DFT results

When cubic TlKRb2F6 (space group Fm-3m) is calculated with hybrid DFT (HSE06), the calculated energy band gap is 5.78 eV. When hexagonal Al3RuNi2Th3 (space group P-62m) is calculated with DFT (r2SCAN), the ΔEf is -0.61 eV atom⁻¹. When orthorhombic FeLi2SiO4 (space group Pmn2_1) is calculated with DFT (r2SCAN), the magnetic moment per atom is 0.00 Bohr magnetons per atom. When Ti6PdCu2 (space group I4/mmm) is calculated with DFT (r2SCAN), the magnetic moment per atom is 0.00 Bohr magnetons per atom. We ran DFT (r2SCAN) on cubic Be4SeF6 (space group F-43m) and found that its calculated energy band gap is 6.87 eV. Measurements on VKF3 (Pm-3m) find a volume of 14.10 Å³/atom (diffraction). We ran r2SCAN+U+rVV10 on cubic perovskite VKF3 and found that its average volume per atom is 14.0 Å³/atom. We ran PBE+U on orthorhombic VSnCl4 (space group I2_12_12_1) and found that its stabilization energy of the best altermagnetic state over the best non-altermagnetic state is 0.0 meV per magnetic atom, its avg. altermagnetic splitting ΔE_avg is 0.078 eV and its maximal altermagnetic spin-splitting energy is 0.35 eV. We ran DFT (r2SCAN) on tetragonal LaPbTlSe6 (space group I422) and found that its average volume per atom is 27.7 Å³/atom. Experimentally, FeF3 (R-3c) has an ordered moment of 4.45 μB (rhombohedral, for Fe, neutron diffraction) and a saturation magnetisation of 0.004 T (300 K). When alpha-FeF3 is calculated with hybrid DFT (HSE06), the maximum local moment m_max is 4.12 Bohr magnetons, the volume magnetization μ0M is 0.00 T and the energy gain of the FM state over the most stable alternative spin configuration is -142 meV per magnetic atom. We ran DFT (r2SCAN) on orthorhombic NiCo3B4 (space group Pmm2) and found that its magnetic moment per atom is 0.00 Bohr magnetons per atom. We ran r2SCAN+rVV10 on tetragonal Tl5S2Br (space group I4/mcm) and found that its average volume per atom is 28.6 Å³/atom. When hexagonal Fe3Mn3CaP4 (space group P-6m2) is calculated with DFT-PBE, the density ρ is 6.06 g/cc, the decomposition energy (negative if stable) is 58 meV/atom, the atomisation energy per atom is 4.47 eV atom⁻¹ and the total density of states (TDOS) at EF is 0.61 per eV per atom. When monoclinic NiFeSi2 (space group P2_1) is calculated with DFT (r2SCAN), the average volume per atom is 10.8 Å³/atom. We ran DFT-PBE on Ca2As (space group Pnma) and found that its maximum local moment m_max is 0.18 Bohr magnetons, its volume magnetization μ0M is 0.14 T, its spin polarization ratio at the Fermi energy (absolute value) is 58 % and its energy gain of the FM state over the most stable alternative spin configuration is 37 meV per magnetic atom. When VO2 (space group Pca21) is calculated with PBE+U, the calculated smallest direct gap is 0.87 eV. We ran DFT-PBE on NaGdO2 (space group I41/amd) and found that its magnetic moment per atom is 0.00 Bohr magnetons per atom.